Simulation summary

At the MACE-MPA-0 (machine-learned potential) level, a neutral missing silicon atom in ordered Ge$_{0.5}$Si$_{0.5}$O$_{2}$ (#82) (30-atom supercell, elemental reference states) shows an energy of formation of 12.5 eV.
According to PBE0@PBE, a 2D form of SnSSe (#156) (3 layers thick) (remark: doubtful) has an EA of 5.1 eV.
At the DFT (PBEsol) level, a neutral B interstitial in Ti2CuAl (P4/mmm) (32-atom cell, from the pure elements) shows an energy of formation of 0.3 eV.
At the PET-OMAD-S (machine-learned potential) level, PbSi$_{3}$C$_{3}$Sn (#6) shows a VRH shear modulus G of 28.86 GPa, a modulus of elasticity (Hill average) of 78.36 GPa, a maximum phonon frequency at Γ (simulation cell) of 831.2 cm⁻¹, a Poisson's ratio (Voigt–Reuss–Hill average) of 0.358, an aggregate compressional wave velocity V$_{P}$ of 4.639 km s⁻¹ and a transverse sound velocity v$_{t}$ of the polycrystalline aggregate of 2.184 km s⁻¹.
According to SCAN, HfZrS$_{3}$Te (#156) (remark: doubtful: it includes the strain energy of another functional's geometry) has a ΔH$_{f}$ of -1.6 eV per atom.
At the r2SCAN meta-GGA level, a lead-on-aluminum substitution in W$_{2}$AlGaB$_{2}$ (#5) (1 of 5 replaced) shows a substitution energy E$_{sub}$ of 4.0 eV.
According to DFT (PBE), MoSn2 (P6222) (remark: doubtful: it includes the strain energy of another functional's geometry) has a ΔH$_{f}$ of 0.2 eV per atom.
According to RPBE+D3, In$_{2}$Al$_{2}$PSb$_{3}$ (#25) has a calculated maximum gap around the Fermi energy of 0.504 eV and a calculated highest occupied to lowest unoccupied eigenvalue gap of 0.504 eV.
At the r2SCAN meta-GGA level, the (001) surface of CrB-type NbB (Cmcm) (4.7 Å film) shows a work function φ of 3.7 eV. Experimentally, NbB (Cmcm) has a work function of 3.61 eV (298 K).
According to PBE+D3, CdGeCl$_{6}$ (#146) has a calculated energy gap of 2.4 eV.
At the SevenNet-0 (machine-learned potential) level, magnesium metasilicate (#72) shows an atomic volume of 14 A^3/atom. As measured, MgSiO3 (Pbca) has a volume of 10.42 Å³/atom (diffraction).
According to r2SCAN meta-GGA, MgGeSn$_{2}$O$_{6}$ (#146) has a CBM effective mass of 0.75 mₑ.
At the HSEsol level, the (11-20) facet of ordered Mg$_{0.5}$Zn$_{0.5}$Te (#160) (thickness t = 6.6 Å) shows an EA of 3.5 eV.
At the DFT-LDA level, a 2D form of indium monosulfide (#12) (1-layer-thick film) shows an ionization potential (IP) of 6.0 eV.
At the DFT (PBEsol) level, Ga$_{3}$AsP$_{2}$O$_{12}$ (#5) shows an ε(0) of 6.
At the DFT (PBE) level, the (110) facet of Zr$_{2}$CN (#123) (thickness t = 7.0 Å) shows an average distance from each atom to its closest neighbor of 2.269 Å, a film thickness (nucleus to nucleus) of 4.753 Å and a shortest interatomic distance of 2.201 Å.